## NaAuH2O2 (space group Pm)
PBEsol results
b lattice parameter: 3.599 Å
cell parameter along the c axis: 5.858 Å
D_calc: 6.484 g/cm3
mean distance to the closest neighbouring atom: 1.447 Å
conventional-cell β: 102.1 deg
shortest O–neighbor distance in the first coordination shell: 0.988 Å

## ordered Sb2Se1.5Te1.5, freestanding sheet
HSE06@PBE results
theoretical electronic band gap: 0.58 eV

## ordered Hf0.25Zr0.75O2 (space group C2/c)
PBE results
cell volume per atom: 11.5 A^3/atom

## SnSSe, sheet
PBE results
hole effective mass (harmonic mean over directions): 0.419 m_e
average in-plane Young's modulus of the sheet: 59.90 N/m

## ordered Zn0.25Cd0.75Se (space group P-43m)
AM05 results
cell volume per atom: 26.7 A^3/atom

## Hf2TiS3Se3 (space group P3m1)
PET-OMAD-S+D3(BJ) (machine-learned potential) results
elastic stiffness constant C44: 24.76 GPa

## Au2Ag3In3 (space group Pmm2)
MACE-MPA-0 (machine-learned potential) results
lowest ω_opt(Γ) (< 0 if imaginary): 22.08 cm⁻¹

## Rb2Li3NiO4 (space group Ibam)
PBE+U results
formation enthalpy: -1.67 eV/atom

## ordered Ge0.75Si1.25C (space group Pm), +0.8% (100) biaxial strain
LDA results
DOS within ~0.4 eV of EF: 0.171 states/eV per atom

## KO3Cl phase II (space group R3m), on the lattice of KO3Br
PBEsol results
total (electronic + ionic) dielectric constant: 7.3
measured: unstrained KO3Cl (P21/m): static permittivity 5.1 (298 K, at 60 MHz)

## Zn5Se4Te (space group I-4m2)
Stillinger-Weber (force field) results
cell volume per atom: 24.0 A^3/atom

## Heusler LiAg2In
PBE results
cell volume per atom: 18.3 A^3/atom
measured: volume 17.72 Å³/atom (diffraction)